Simulation summary

GGA-PBE run on MgZnF4 [P-421m] finished: volume = 11.8 Å³ per atom
GGA-PBE run on La2NiO4 [I4/mmm] finished: volume = 14.6 Å³ per atom [measured: volume = 13.61 Å³/atom (diffraction)]
r²SCAN+D3(BJ) run on W3TaS8 [Pmm2, #25], at 2 GPa finished: volume = 17.6 Å³ per atom
GGA-PBE run on Al2In5N7 [R-3m, #166] finished: volume = 11.7 Å³ per atom
GGA-PBEsol run on Sr2PbSnO6 [P4/mmm] finished: volume = 14.3 Å³ per atom
PET-MAD-S 1.6 (machine-learned potential) run on InScZrC [P-6m2, #187], -1% biaxial strain in the (10-10) plane finished: volume = 18.2 Å³ per atom
GGA-PBEsol run on AlCuAs2P2 [C2, #5], -1.5% biaxial strain in the (001) plane finished: volume = 18.2 Å³ per atom
LAK run on Sr3Si2Sb4 [C2/c, #15] finished: volume = 34.3 Å³ per atom
PBE+D3(BJ) run on PtSnS4 [P2/m, #10], at 1 GPa finished: volume = 19.5 Å³ per atom
r²SCAN+D3(BJ) run on B2NSb [Amm2, #38] finished: volume = 17.0 Å³ per atom
GGA-PBEsol run on CsCl-type PbTe finished: volume = 30.0 Å³ per atom [measured: PbTe (Fm-3m): volume = 33.61 Å³/atom (298 K, diffraction)]
r²SCAN+D3(BJ) run on CdCl2 [P42/nmc] finished: volume = 24.5 Å³ per atom [measured: CdCl2 (R-3m): volume = 24.94 Å³/atom (diffraction)]
GGA-PBEsol run on MnO [R-3m, #166], -1% uniaxial strain along [11-20] finished: volume = 10.4 Å³ per atom [measured: unstrained MnO (Fm-3m): volume = 10.97 Å³/atom (diffraction)]
GGA-PBEsol run on La2Li2Si3O10 [I4/mmm, #139] finished: volume = 10.3 Å³ per atom
GGA-PBEsol run on WN2 [Fd-3m, #227], +4.5% uniaxial strain along [001] finished: volume = 25.7 Å³ per atom [measured: unstrained WN2 (R-3m): volume = 13.18 Å³/atom (diffraction)]
GGA-PBEsol run on Hf3ZrO8 [P-42m] finished: volume = 10.9 Å³ per atom
AM05 run on diamond-cubic Ge finished: volume = 22.9 Å³ per atom [measured: volume = 22.64 Å³/atom (298 K, diffraction)]
PET-OMat-S (machine-learned potential) run on Pt2Co3Mn3 [P4mm, #99], +1.2% uniaxial strain along [110] (remark: not the ground state) finished: volume = 13.2 Å³ per atom
GGA-PBE run on rock-salt AgCl finished: volume = 22.0 Å³ per atom [measured: volume = 21.33 Å³/atom (diffraction)]
r²SCAN run on GeSi4 [R3m, #160] finished: volume = 20.6 Å³ per atom
SevenNet-l3i5+D3(BJ) (machine-learned potential) run on Ta3NbO10 [Pm] finished: volume = 14.1 Å³ per atom
revPBE run on SiGe [Imm2, #44] finished: volume = 22.7 Å³ per atom
rigid-ion Morse (force field) run on MgZnO2 [P3m1], +1.5% biaxial strain in the (0001) plane finished: volume = 11.9 Å³ per atom
MACE-MPA-0+D3(BJ) (machine-learned potential) run on AlCuCl4 [P-42c, #112] finished: volume = 24.2 Å³ per atom [measured: AlCuCl4 (Pna21): volume = 25.06 Å³/atom (293 K, diffraction)]
GGA-PBEsol run on cubic antiperovskite Ba3NAs finished: volume = 31.4 Å³ per atom
GGA-PBE run on lonsdaleite (C) [P63/mmc, #194], -4.5% biaxial strain in the (10-10) plane finished: volume = 5.2 Å³ per atom [measured: unstrained C (P63/mmc): volume = 5.66 Å³/atom (diffraction)]
GFN1-xTB (tight binding) run on Ge2C [P3m1, #156] finished: volume = 16.3 Å³ per atom
PET-OMat-S (machine-learned potential) run on TiBaCs2S4 [P-3m1, #164] finished: volume = 30.1 Å³ per atom
LDA run on alpha-Sr3P2O8, -0.8% biaxial strain in the (0001) plane finished: volume = 12.1 Å³ per atom [measured: unstrained Sr3P2O8 (R-3m): volume = 12.76 Å³/atom (300 K, diffraction)]
MACE-MPA-0 (machine-learned potential) run on PtSn4 [Ccce] finished: volume = 24.5 Å³ per atom [measured: volume = 23.39 Å³/atom (diffraction)]
r²SCAN run on RuTe2 [Pa-3, #205] finished: volume = 22.3 Å³ per atom [measured: volume = 21.75 Å³/atom (diffraction)]
GGA-PBE run on CrMoN2 [P-3m1], -1.2% biaxial strain in the (0001) plane (remark: doubtful) finished: volume = 9.0 Å³ per atom